First-principles data

hexagonal FeZr6Te2 (P-62m, No. 189), +3% equibiaxial strain in (0001) | DFT (PBE) | lattice constant a 8.069 angstrom | c-axis lattice parameter 3.524 angstrom | density ρ 7.174 g/cm3 | mean nearest-neighbor separation 2.842 angstrom | shortest Fe–neighbor distance in the first coordination shell 2.608 angstrom | longest Fe–X distance (X = first-shell neighbor) 2.608 angstrom [measured: unstrained FeZr6Te2 (P-62m): a = 7.752, c = 3.626 Å (single crystal, single-crystal diffraction)]
tetragonal Al2AsBi (P-4m2, No. 115) | SevenNet-0+D3(BJ) (machine-learned potential) | GH 17.16 GPa | polycrystalline Young's modulus (Hill) 46.90 GPa | C11 84.39 GPa | C12 42.24 GPa | C13 50.42 GPa | C33 71.44 GPa
orthorhombic Sn4IrLa2 (Amm2, No. 38), +1% equibiaxial strain in (010) | DFT (PBEsol) | longest Sn–X distance (X = first-shell neighbor) 3.315 angstrom | out-of-plane strain normal to (010) -0.857 %
tetragonal MoTa (I41/amd, No. 141) | DFT-LDA (remark: doubtful: it includes the strain energy of another functional's geometry) | formation energy per atom -0.1 eV per atom
trigonal ordered In0.75Ga0.25Se (P3m1, No. 156) | MACE-MPA-0+D3(BJ) (machine-learned potential) | GH 16.29 GPa | polycrystalline Young's modulus (Hill) 40.95 GPa | C11 70.47 GPa | C12 26.39 GPa | C13 8.61 GPa | C33 40.32 GPa
rock-salt ScS (Fm-3m, No. 225), +1% equibiaxial strain in (001) | r2SCAN meta-GGA | density ρ 3.541 g/cm3 | mean nearest-neighbor separation 2.601 angstrom | shortest S–neighbor distance in the first coordination shell 2.601 angstrom | longest S–X distance (X = first-shell neighbor) 2.635 angstrom | out-of-plane strain normal to (001) -0.290 % [measured: unstrained ScS (Fm-3m): density = 3.59 g/cm³ (pycnometry)]
rhombohedral ordered Tl2CTe0.5Se0.25S0.25 (R3m, No. 160), +2% equibiaxial strain in (11-20) | DFT (PBEsol) | volume 26 Å^3/atom
Sc2In3AlN6 (Pm), +1% uniaxial strain along [100] | r2SCAN meta-GGA | conduction-band effective mass 0.37 m₀
monoclinic Ge2Sb2Te5 (Cm, No. 8) | rev-vdW-DF2 | volume 33 Å^3/atom
monoclinic GeO2 (C2/c, No. 15), +0.8% equibiaxial strain in (001) | PBE0@PBE | calculated band gap 6.0 eV [measured: unstrained GeO2 (rutile, P42/mnm): band gap = 4.6 eV]
rhombohedral Bi2S3 (R-3m, No. 166) | PBEsol+D3 | volume 24 Å^3/atom [measured: Bi2S3 (Pnma): volume = 25.36 Å³/atom (diffraction)]
NbWIr6 (P-6m2), +1% uniaxial strain along [0001] | DFT (PBEsol) | average Poisson strain -0.229 %
trigonal VSbS3 (P3m1, No. 156) | rev-vdW-DF2 | formation energy per atom -0.5 eV per atom
rhombohedral ordered Ge0.5Sn0.5C (R3m, No. 160) | MACE-MPA-0 (machine-learned potential) | formation energy per atom 0.7 eV per atom
TaWC2 (P4/mmm) | PW91 | DOS near EF (about ±0.2 eV) 0.411 states/eV per atom | Fermi velocity averaged over the Fermi surface 8.103 10⁵ m/s
orthorhombic ZrAs2 (Pnma, No. 62), +4.5% equibiaxial strain in (100) | DFT (PBE) | calculated band gap 0.0 eV
NaSc2CuO4 (C2/m) | DFT (PBE) (remark: doubtful) | hole effective mass (harmonic mean over directions) 1.769 m₀
WC-type VN | DFT (PBEsol) | volume 8 Å^3/atom [measured: VN (Fm-3m): volume = 8.79 Å³/atom (diffraction)]
NiCo2SiGe (P3m1), +6.75% shear strain between [11-20] and [0001] | DFT (PBEsol) | mean nearest-neighbor separation 2.313 angstrom | shortest Co–neighbor distance in the first coordination shell 2.182 angstrom | longest Co–X distance (X = first-shell neighbor) 2.594 angstrom
monoclinic ordered Ga0.5In0.5As0.25Sb0.75 (Pm, No. 6) | MACE-MPA-0 (machine-learned potential) | Debye temperature ΘD from the average sound velocity 211.2 K
ordered InSe0.5S0.5, 2D sheet, uniaxially strained by +2.4% along a shortest lattice vector | DFT (PBE) (remark: doubtful) | ionization energy 6.1 eV
trigonal Ni3MgSi2O8 (P-3m1, No. 164) | r2SCAN meta-GGA | maximum local spin moment 1.660 Bohr magnetons
orthorhombic ScB5P6 (Amm2, No. 38) | rev-vdW-DF2 | DOS near EF (about ±0.4 eV) 0.210 states/eV per atom
rhombohedral GaInZn3O6 (R3m, No. 160), under uniaxial strain of +3.6% in the [1-100] direction, other dimensions fixed | DFT (PBEsol) | mean nearest-neighbor separation 1.988 angstrom | shortest Zn–neighbor distance in the first coordination shell 1.968 angstrom | longest Zn–X distance (X = first-shell neighbor) 2.028 angstrom